Calculated properties

| crystal | space group | theory | remark | computed band gap E$_g$ [eV] | measured |
|---|---|---|---|---|---|
| KHgInF$_6$ | P$\bar{3}$1c, no. 163 | HSE06 | - | 4.96 | - |
| MgRhIn | P42/mmc | r²SCAN | - | 0.00 | - |
| KBN$_2$H$_6$ | P2$_1$, no. 4 | r2SCAN+rVV10 | - | 4.99 | - |
| CsAmW$_2$O$_8$ | C2/c, no. 15 | HSE06 | - | 3.33 | - |
| CrAgKCl₆ | C2 | HSE06 | - | 1.52 | - |
| Tl$_2$HgCl$_2$ | Cmcm, no. 63 | r2SCAN+rVV10 | - | 1.28 | - |
| TmSm₂Li₃Se₆ | C2/m | HSE06 | 4f levels left out | 2.28 | - |
| V$_6$CrGa | Amm2, no. 38 | r²SCAN | - | 0.00 | - |
| SrZn2Sb2 | Amm2 | HSE06 | - | 0.00 | SrZn2Sb2 (P-3m1): band gap = 0.27 eV (polycrystal, thermal gap from the Seebeck maximum) |
| Pd$_7$Bi$_3$ | C2/m, no. 12 | r²SCAN | - | 0.00 | - |
| Cs2SrCrCl6 | I4/mmm | HSE06 | - | 3.07 | - |
| K4NdDy3Te8 | R-3m | HSE06 | 4f levels left out | 1.88 | - |
| astrakhanite-type Na$_2$Cd(SO$_4$)$_2$·4H$_2$O | - | HSE06 | - | 6.32 | - |
| C$_{15}$H$_{15}$N$_3$O$_5$ | P$\bar{1}$, no. 2 | r2SCAN+rVV10 | - | 3.18 | - |
| Rb3Bi3UTe8 | R-3m | HSE06 | - | 1.85 | - |
| SrPtBi$_2$ | Cmcm, no. 63 | r2SCAN+rVV10 | - | 0.00 | - |
| BaB$_4$S$_7$ | Pmn2$_1$, no. 31 | GW (G0W0 from r2SCAN) | - | 4.27 | - |
| AgNi$_2$IrO$_6$ | R3, no. 146 | HSE06 | - | 0.00 | - |
| SrNiOsO$_6$ | P312, no. 149 | HSE06 | - | 1.20 | - |
| Li3CeSe3 | R-3 | HSE06 | - | 3.47 | - |
| Cs4PoS | P4/mmm | r2SCAN+rVV10 | - | 1.77 | - |
| Y$_3$NS$_2$ | P$\bar{3}$m1, no. 164 | HSE06 | - | 0.00 | - |
| Sr$_2$Au$_2$Bi | Cmmm, no. 65 | r2SCAN+rVV10 | - | 0.00 | - |
| Ba$_2$BiSbTe$_5$ | Cmc2$_1$, no. 36 | r2SCAN+rVV10 | - | 0.00 | - |
| TiP$_2$S$_6$ | R3, no. 146 | HSE06 | - | 2.14 | - |
| KAlMo2O8 | P-3m1 | GW (G0W0 from r2SCAN) | - | 6.80 | - |
| CuZnP$_4$O$_{12}$ | C2/c, no. 15 | r2SCAN+U | - | 2.60 | - |
| NdRbTe₂ | R-3m | HSE06 | 4f levels left out | 1.91 | - |
| Na$_2$PbPuS$_4$ | P2/m, no. 10 | HSE06 | - | 0.82 | - |
| C$_8$H$_{12}$N$_2$NiO$_4$S$_2$ | P2$_1$, no. 4 | HSE06 | - | 5.01 | - |
| Ba2FeNbO6 | P-3m1 | r2SCAN+U | - | 2.11 | - |
| Cs$_3$GaP$_2$ | P2$_1$/c, no. 14 | HSE06 | - | 1.80 | - |